HSE06 gives AgGaSiTe4 (I-4) a calculated E_g^dir of 0.93 eV. HSE06 gives Tl4HgTe3 (Ibam) a calculated E_g^dir of 0.66 eV. r²SCAN predicts that Na2La2(CN2)3(N3)2 (C2/m) has a calculated E_g^dir of 2.94 eV. HSE06 gives KTlBr2 (Amm2) a calculated E_g^dir of 3.48 eV. r2SCANh gives GeIrO4 (P-42_1m) a calculated E_g^dir of 1.39 eV and a crystal density of 9.18 g/cm^3. HSE06 gives Na2Nb3Tc3Te6 (Pm) a calculated E_g^dir of 0.79 eV and a calculated band gap with SOC of 0.35 eV. r²SCAN gives Cs2Zn3N2S (Cm) a calculated E_g^dir of 1.68 eV. HSE06 gives RbCd3RhO5 (P2/m) a calculated E_g^dir of 1.22 eV. HSEsol predicts that Rb2AgSbCl6 (Fm-3m) has a calculated E_g^dir of 3.18 eV, a crystal density of 3.49 g/cm^3 and a ΔE vs. competing phases of 14 meV atom⁻¹. r²SCAN gives Li2Ba2Ir2O9 (P-3m1) a calculated E_g^dir of 0.72 eV. HSE06 predicts that KGaI2 (P4/mmm) has a calculated E_g^dir of 2.62 eV. PBE0 gives BaBeNH (Pmc2_1) a calculated E_g^dir of 1.70 eV and a crystal density of 4.21 g/cm^3. HSE06 predicts that TlAgI2 (I4/mcm) has a calculated E_g^dir of 2.17 eV. HSE06 predicts that Co2UO6 (P-31m) has a calculated E_g^dir of 2.63 eV and a crystal density of 8.19 g/cm^3. r2SCANh gives lithium gallium sulfide (Pna2_1) a calculated E_g^dir of 4.32 eV, a crystal density of 2.92 g/cm^3 and a ΔE vs. competing phases of -105 meV atom⁻¹. As measured, it has a band gap of 4.15 eV (orthorhombic Pna21, single crystal, optical absorption) and a density of 2.94 g/cm³ (calculated X-ray density). HSE06 predicts that delafossite AgScO2 (R-3m) has a calculated E_g^dir of 4.16 eV. HSEsol gives AgBS2 (P-4m2) a calculated E_g^dir of 2.22 eV, a crystal density of 4.83 g/cm^3 and a ΔE vs. competing phases of 93 meV atom⁻¹. HSE06 predicts that calcite-type aluminium orthoborate has a calculated E_g^dir of 8.09 eV and a crystal density of 3.61 g/cm^3. HSE06 predicts that Li3N (Fm-3m) has a calculated E_g^dir of 5.78 eV. r2SCAN+rVV10 gives Na2SiS3 (Cc) a calculated E_g^dir of 2.60 eV. HSE06 gives Cs2TlTaS4 (Aem2) a calculated E_g^dir of 3.55 eV. r2SCANh predicts that Lu3TaO7 (Pnma) has a calculated E_g^dir of 4.90 eV, a crystal density of 9.75 g/cm^3 and a ΔE vs. competing phases of 28 meV atom⁻¹. r2SCAN+U+rVV10 gives KMnO2 (Cmc2_1) a calculated E_g^dir of 2.34 eV. r2SCANh gives LuSBr (Pmmn) a calculated E_g^dir of 3.92 eV, a crystal density of 5.34 g/cm^3 and a ΔE vs. competing phases of -19 meV atom⁻¹. In experiments on LuSBr (Pmmn), the density is 5.67 g/cm³ (FeOCl type, X-ray density). HSEsol predicts that MgInGaTe4 (P3m1) has a calculated E_g^dir of 0.62 eV, a crystal density of 5.33 g/cm^3 and a ΔE vs. competing phases of 22 meV atom⁻¹. HSE06 gives Hf3ZrOs5Sn (R-3m) a calculated E_g^dir of 0.65 eV. HSE06 gives Na3AgCu2O6 (P-1) a calculated E_g^dir of 2.55 eV. HSE06 gives potassium metaborate (Cmc2_1) a calculated E_g^dir of 5.83 eV, a crystal density of 2.31 g/cm^3 and a ΔE vs. competing phases of 50 meV atom⁻¹. When KBO2 (R-3c) is measured, the density is 2.3 g/cm³ (298 K). HSE06 gives Rb2LiScCl6 (Fm-3m) a calculated E_g^dir of 5.36 eV. HSE06 predicts that BiCdSe2Br (Pnma) has a calculated E_g^dir of 2.20 eV. HSE06 gives Tl3BiO3 (P31m) a calculated E_g^dir of 2.69 eV. HSE06 gives RhF6 (Im-3m) a calculated E_g^dir of 3.10 eV.